Compound  Symmetry  System  Functional  Result  experimental value
PbSnO3  C2/m  -  HSE06@PBE  calculated smallest direct gap 2.729 eV  PbSnO3 (Fd-3m): band gap = 2.8 eV (powder, UV-vis diffuse reflectance)
CsKAs2F12  #2  -  AM05  calculated band gap 5.2 eV  -
Zn2GeSiN4  #7  biaxially strained by +2.25% in the (001) plane  SevenNet-0 (machine-learned potential)  energy relative to the unstrained cell 11.07 meV/atom; mean in-plane stress, positive in tension 6.987 GPa  -
Sn  #69  -  rev-vdW-DF2  density of states within about 0.4 eV of the Fermi level 0.548 states/eV per atom  -
GaTaO4  #36  -  GGA-PBE  volume 13 Å³/atom  -
TaNb2P3  I4/mmm  -  GGA-PBE  density of states within about 0.2 eV of the Fermi level 0.768 states/eV per atom  -
GeC7  #215  -  HSEsol  calculated band gap 3.3 eV  -
Mn3Ni3Sn2  Pm  -  GGA-PBE  shortest distance from Mn to its first shell of neighbours 2.470 Å; longest distance from Mn to its first shell of neighbours 2.962 Å  -